PET-OMat-S (machine-learned potential) gives SbBN2 in No. 160 an elastic modulus C11 of 340.3 GPa, an elastic modulus C12 of 153.9 GPa, an elastic modulus C13 of 16.61 GPa, an elastic modulus C33 of 161.6 GPa and an elastic modulus C44 of -13.68 GPa.

PET-OMat-S (machine-learned potential) gives CoPdCuIn in No. 216 an elastic modulus C11 of 119.3 GPa, an elastic modulus C12 of 126.2 GPa and an elastic modulus C44 of 79.17 GPa.

GGA-PBE predicts that Zr2SnTiO8 in I-42m (remark: doubtful: the cell is unstable against strain in DFT) has an elastic modulus C11 of 365.1 GPa, an elastic modulus C12 of 137.5 GPa, an elastic modulus C13 of 90.57 GPa, an elastic modulus C33 of 213.2 GPa and an elastic modulus C44 of 10.75 GPa.

SevenNet-0 (machine-learned potential) gives HfSi4Ge5 in No. 119 an elastic modulus C11 of 104.9 GPa, an elastic modulus C12 of 55.19 GPa, an elastic modulus C13 of 71.03 GPa, an elastic modulus C33 of 125.9 GPa and an elastic modulus C44 of -18.12 GPa.

optB88-vdW gives Cu2O (dicopper oxide) in No. 224 an elastic modulus C11 of 105.7 GPa, an elastic modulus C12 of 105.7 GPa and an elastic modulus C44 of -5.12 GPa. In experiments on it, the C11 is 121 GPa (cuprite, simple cubic, quoted earlier experiment), the C12 is 100.3 GPa (pulse-echo) and the C44 is 10.9 GPa (cubic).

PET-OMat-S (machine-learned potential) predicts that LiMgPdAu in No. 216 has an elastic modulus C11 of 79.14 GPa, an elastic modulus C12 of 84.89 GPa and an elastic modulus C44 of 43.57 GPa.

SevenNet-0 (machine-learned potential) gives LaLuO3 (lanthanum lutetium oxide) in No. 156 (remark: doubtful: the cell is unstable against strain in DFT) an elastic modulus C11 of 182.6 GPa, an elastic modulus C12 of 151.6 GPa, an elastic modulus C13 of 75.34 GPa, an elastic modulus C33 of 143.7 GPa and an elastic modulus C44 of 54.07 GPa.

GGA-PBE predicts that B2 NbRu in Pm-3m (remark: doubtful: the cell is unstable against strain in DFT) has an elastic modulus C11 of 138.9 GPa, an elastic modulus C12 of 286.0 GPa and an elastic modulus C44 of 72.06 GPa.

rigid-ion Morse (force field) gives ordered Sn0.5Ge0.25Si0.25O2 in No. 82 an elastic modulus C11 of 297.7 GPa, an elastic modulus C12 of 320.3 GPa, an elastic modulus C13 of 83.35 GPa, an elastic modulus C33 of 161.4 GPa and an elastic modulus C44 of 30.89 GPa.

GGA-PBEsol gives BSnN2Cl in I-4m2 (remark: doubtful: the cell is unstable against strain in DFT) an elastic modulus C11 of 119.5 GPa, an elastic modulus C12 of 140.2 GPa, an elastic modulus C13 of 86.89 GPa, an elastic modulus C33 of 286.9 GPa and an elastic modulus C44 of 29.47 GPa.

MACE-MPA-0 (machine-learned potential) predicts that W4Ti3 in No. 107 has an elastic modulus C11 of 259.7 GPa, an elastic modulus C12 of 143.1 GPa, an elastic modulus C13 of 108.5 GPa, an elastic modulus C33 of 271.8 GPa and an elastic modulus C44 of 19.56 GPa.

BLYP predicts that LiIn2Sn in No. 225 (remark: doubtful: the cell is unstable against strain in DFT) has an elastic modulus C11 of 16.37 GPa, an elastic modulus C12 of 26.65 GPa and an elastic modulus C44 of -2.81 GPa.